Compound & Space group & System & experiment & Functional & Remark & Result \\
\hline
cubic hafnium oxide & - & - & HfO2 (monoclinic, P21/c): smallest direct gap = 5.61 eV (powder, 300 K, diffuse reflectance) & HSEsol & - & calculated lowest direct bandgap 5.364 eV \\
trigonal GeSi$_{2}$ & #164 & (0001) biaxial strain, ε = +3.6% & - & GFN1-xTB (tight binding) & - & volume per atom 23.9 Å^3/atom \\
trigonal ordered W$_{0.5}$Mo$_{0.5}$N & #164 & uniaxial [0001] strain of +1.5% & - & DFT (PBEsol) & - & density of states N(E) averaged over approximately E$_{F}$ ± 0.2 eV 0.461 states/eV per atom; Fermi-surface average of v$_{F}$ 7.188 10⁵ m/s \\
tetragonal lanthanum copper oxyselenide & #129 & (110) biaxial strain, ε = -1.5% & unstrained LaCuOSe (P4/nmm): volume = 18.19 Å³/atom (diffraction) & PET-MAD-S 1.6 (machine-learned potential) & - & volume per atom 17.8 Å^3/atom \\
gamma-Ca2SiO4 & Pnma & - & - & HSE06@PBE & - & calculated lowest direct bandgap 6.178 eV \\
hexagonal ZnPbTe$_{2}$ & #187 & pressurized to 2 GPa & - & PBE+D3(BJ) & - & lattice constant a 4.233 Å; cell parameter along the c axis 16.98 Å; crystal density 6.650 g/cm^3; average nearest-neighbor distance 2.775 Å; distance from zinc to the closest atom in its first coordination shell 2.561 Å; longest center-to-vertex distance in the Zn coordination polyhedron 2.561 Å \\
Si5Ge2Sn3 & Cm & - & - & PET-OMat-S (machine-learned potential) & - & volume per atom 25.1 Å^3/atom \\
cubic ordered AlAs$_{0.75}$P$_{0.25}$ & #215 & - & - & r2SCAN meta-GGA & without LO-TO splitting & ω$_{max}$(Γ) 401 cm⁻¹ \\
tetragonal ordered Cs$_{0.5}$Na$_{0.5}$Au & #123 & - & - & DFT (PBE) & - & bulk modulus B$_{0}$ 17 GPa \\
tetragonal Al$_{8}$Cu$_{4}$Lu & #139 & (001) biaxial strain, ε = +0.5% & - & PET-MAD-S 1.6 (machine-learned potential) & - & strain energy E$_{s}$ 0.475 meV atom⁻¹; average in-plane stress (tensile positive) 1.029 GPa \\
rhombohedral NiPt$_{3}$S$_{4}$ & #160 & - & - & rev-vdW-DF2 & - & calculated E$_{g}$ 0.00 eV \\
orthorhombic ordered Sn$_{0.5}$Si$_{0.5}$O$_{2}$ & #65 & - & - & WC & - & calculated lowest direct bandgap 2.075 eV \\
β-pyrochlore Os$_{2}$CsO$_{6}$ & - & pressurized to 3 GPa & Os2CsO6 (β-pyrochlore, Fd-3m) at ambient pressure: band gap = 0 eV (a metal, no gap) & r2SCAN+D3(BJ)+SOC & - & calculated E$_{g}$ 0.00 eV \\
orthorhombic VTiW$_{2}$O$_{8}$ & #71 & - & - & r2SCAN meta-GGA & not the ground state; doubtful: it includes the strain energy of another functional's geometry & ΔE$_{f}$ -2.57 eV atom⁻¹ \\
titanium disulfide & - & two-dimensional (2D) nanosheet, using the ZrS$_{2}$ cell parameters & - & PET-OMAD-S (machine-learned potential) & - & lowest optical phonon frequency at Γ (imaginary shown as negative) -41.81 cm⁻¹ \\
alpha-titanium & #194 & +2.4% equibiaxial strain in (0001), other strain components zero & unstrained Ti (P63/mmc): band gap = 0 eV (a metal, no gap) & DFT (PBEsol) & - & calculated E$_{g}$ 0.00 eV \\